According to DFT (PBE), tetragonal C$_{2}$HgTi$_{2}$ (P4mm, no. 99) (+1.5% axial strain in the [110] direction) has a density of states within about 0.2 eV of the Fermi level of 0.309 states/eV per atom, an energy relative to the unstrained cell of 2.651 meV/atom and a uniaxial stress, positive in tension of 3.300 GPa.
At the r2SCAN meta-GGA level, TaTiSi2 (Pmmm) (on the lattice of ZrTiSi2) shows a density of states within about 0.2 eV of the Fermi level of 0.612 states/eV per atom and a mean Fermi velocity of 4.798 10⁵ m/s.
According to DFT-LDA, fcc Ir (Fm-3m) has an elastic constant C44 of 294.2 GPa, a Poisson's ratio (Hill average) of 0.251, a longitudinal speed of sound in a polycrystal of 5.574 km/s, a transverse speed of sound in a polycrystal of 3.216 km/s and an elastic Debye temperature of 443.6 K. When it is measured, the C44 is 256 GPa (single crystal, 300 K), the Poisson's ratio is 0.26, the longitudinal speed of sound is 5285 m/s, or 5.285 km/s (polycrystal, 293 K), the transverse speed of sound is 3050 m/s, or 3.05 km/s (fcc) and the Debye temperature is 425 K (fcc, 0 K).
According to GFN1-xTB (tight binding), monoclinic Mo$_{2}$S$_{7}$SeW$_{2}$ (Pm, no. 6) (-3% axial strain in the [010] direction) (remark: doubtful) has a mean electron mass of 0.96 m_e.
At the DFT (PBEsol) level, MgZnSe2 (Cm) shows an energy of formation of -0.93 eV/atom.
According to DFT (PBE), InGaO3 (Cm) (+2% uniaxial strain along [010]) has a lattice constant a of 12.76 Å, a lattice constant b of 3.341 Å, a lattice constant c of 6.136 Å, a density of 6.023 g/cm³, a mean distance to the nearest neighbour of 1.964 Å and a shortest distance from O to its first shell of neighbours of 1.894 Å.
According to DFT (PBEsol), cubic strontium fluoride has a bulk modulus of 73 GPa. In experiments on it, the bulk modulus is 69.44 GPa (fluorite, 295 K, isothermal, ultrasonic pulse).
At the rev-vdW-DF2 level, MgCuO2 (P4mm) shows an energy of formation of -1.52 eV/atom.